DFT results

r2SCAN meta-GGA predicts that a neutral Zr-on-Zn antisite in ZrCu2Zn [Fm-3m] (32-atom cell) has a DOS near E$_F$ (about ±0.4 eV) of 0.476 states/eV per atom.
HISS gives Ge on the Si site (Ge$_{\mathrm{Si}}$) in Ca2 Pd3 Si1 [R$\bar{3}$m, no. 166] (12.5% Ge doping) a DOS near E$_F$ (about ±0.4 eV) of 0.198 states/eV per atom.
HSE06 hybrid DFT gives the Br4 Cl2 Ru1 Tl2 (1 1 0) surface [C2/m, no. 12] (t$_{film}$ = 17.0 Å) a largest on-site spin moment of 1.521 μB.
r2SCAN meta-GGA predicts that a neutral Ta vacancy (site 3 of 3) in HfTa5Mo6 [Immm] (24-atom cell, from the pure elements) has a defect formation enthalpy ΔH$_f$ of 4.9 eV.
HSE06 hybrid DFT predicts that As2 Mg2 Sr1 [P$\bar{3}$m1, no. 164] has a volume per atom of 25 Å^3/atom.
DFT (PBEsol) gives ordered LaAs$_{0.5}$Sb$_{0.5}$ [P6$_3$/mmc, no. 194] a K$_0$ of 63 GPa.
r2SCAN meta-GGA predicts that Pd on the Li site (Pd$_{\mathrm{Li}}$) in Ac1 Bi2 K1 Li2 [P$\bar{3}$m1, no. 164] (1 out of 8) has a lattice constant a of 4.864 Å, a cell parameter along the c axis of 9.349 Å, an average of the 3 shortest interatomic distances from the doping site of 2.828 Å and a relative change in mean atomic volume of -0.442 %.
HSE06 hybrid DFT predicts that the (100) surface of MgTiO3 [P-1] (20.1 Å film) has a mean nearest-neighbour distance of 1.838 Å, a film thickness measured between the outermost atomic centers of 18.64 Å and a minimum nearest-neighbour distance of 1.738 Å.
DFT (PBEsol) predicts that ordered Sn$_{0.25}$Ge$_{0.75}$O$_2$ [Cmmm, no. 65] has a computed width of the largest electronic gap close to E$_F$ of 1.125 eV and a computed highest occupied to lowest unoccupied eigenvalue gap of 1.125 eV.
DFT (PBEsol) predicts that the AlB2-type tantalum diboride (10$\bar{1}$1) surface [P6/mmm, no. 191] (t$_{film}$ = 4.1 Å) has a specific surface energy of 2.3 J m⁻².
HSE06 hybrid DFT predicts that the Hf1 Mg1 Pd1 Pt1 (1 1 0) surface [F$\bar{4}$3m, no. 216] (t$_{film}$ = 6.8 Å) has a computed band gap of 0.0 eV.
r2SCAN meta-GGA gives Cl on the Se site (Cl$_{\mathrm{Se}}$) (site 1 of 2) in Pb7 S2 Se3 Te2 [P$\bar{1}$, no. 2] (1 out of 6) a lattice constant a of 4.427 Å, a lattice parameter b of 7.703 Å, a cell parameter along the c axis of 13.14 Å, an average of the 6 shortest interatomic distances from the doping site of 3.205 Å and a relative change in mean atomic volume of 0.812 %.
AM05 predicts that the Hf1 O6 V2 (1 1 0) surface [C2/m, no. 12] (t$_{film}$ = 6.5 Å) (remark: doubtful: it includes the strain energy of another functional's geometry) has a specific surface energy of 0.6 J m⁻².
PET-OMat-S (machine-learned potential) gives Fe3GaAl2 [P4/mmm] a volume per atom of 12 Å^3/atom.
DFT-LDA gives the (010) surface of Ge3SSeTe [Cm] (5.9 Å film) an ionization potential (IP) of 4.9 eV.
HSEsol predicts that Hf2 S9 Se1 Sn3 [Cm, no. 8] has a computed band gap of 1.5 eV.
HSE06 hybrid DFT gives Sc on the Ca site (Sc$_{\mathrm{Ca}}$) in Ca1 O6 Sn1 Y2 [R3, no. 146] (1 out of 4) a computed width of the largest electronic gap close to E$_F$ of 4.844 eV and a computed highest occupied to lowest unoccupied eigenvalue gap of 0.000 eV.
r2SCAN+rVV10 predicts that the Ga1 Pd1 Rh1 Zn1 (1 1 0) surface [P4mm, no. 99] (t$_{film}$ = 12.9 Å) has a specific surface energy of 1.7 J m⁻².
r2SCAN meta-GGA predicts that Ag3 Al4 Co4 Cu1 Ni4 [Immm, no. 71] has a net magnetic moment μ of 0.3 μB per atom.
MACE-MPA-0 (machine-learned potential) gives Ag2 Ba1 Ga4 Pd1 [R$\bar{3}$m, no. 166] a volume per atom of 21 Å^3/atom.
PBEsol0 gives Cu2 Ge1 O4 [C2/c, no. 15] a computed width of the largest electronic gap close to E$_F$ of 3.833 eV, a computed highest occupied to lowest unoccupied eigenvalue gap of 3.833 eV and a largest on-site spin moment of 0.758 μB. Experiment gives Cu2 Ge1 O4 (I41/amd) an ordered moment of 0.89 μB (for Cu, roughly, at 2 K, by neutron diffraction, on a powder).
DFT (PBEsol) gives a neutral Cu interstitial in CsFeMo2O8 [P-3] (36-atom cell) (remark: not the ground state) a total magnetization of the cell of 14 μB and a largest on-site spin moment of 3.732 μB.
rev-vdW-DF2 gives the β-niobium hemicarbide (11$\bar{2}$0) surface (t$_{film}$ = 10.8 Å) (remark: doubtful: it includes the strain energy of another functional's geometry) a specific surface energy of 3.5 J m⁻².
r2SCAN meta-GGA gives the Ag1 Se4 Te1 (0 1 0) surface [P2/c, no. 13] (t$_{film}$ = 7.9 Å) a WF of 5.8 eV.